First-principles data

We ran r2SCAN on HfZrTi2O8 (space group I-4) and found that its computed band gap is 3.5 eV.

When cubic RbCaCl3 is calculated with HSE06, the computed band gap is 6.6 eV.

As measured, ThOSe (P4/nmm) has a band gap of 1.65 eV (single crystal, single-crystal optical absorption). When ThOSe (space group P4/nmm) is calculated with PBE0, the computed band gap is 2.2 eV.

Experiment gives InN (phase not stated) a band gap of 0.7 eV (298 K, low doping, approximate). We ran LDA on rocksalt InN (space group Fm-3m) (remark: doubtful: the gap is so narrow that the bands may be crossed or inverted) and found that its computed band gap is 0.1 eV.

As measured, MgTe (F-43m) at ambient pressure has a band gap of 3.5 eV (quoted in the Experimental column of Table 1). We ran HSE06@PBE on MgTe (space group P63/mmc) (P = 2 GPa) and found that its computed band gap is 1.3 eV.

As measured, AlN (F-43m) has a band gap of 5.34 eV (zincblende). When AlN (space group F-43m) is calculated with PBE+D3+SOC, the computed band gap is 3.3 eV.

We ran revPBE on SrAl2PbO6 (space group P4/mmm) and found that its computed band gap is 0.0 eV.

When α-HfNBr (P = 2 GPa) is calculated with LDA, the computed band gap is 2.1 eV.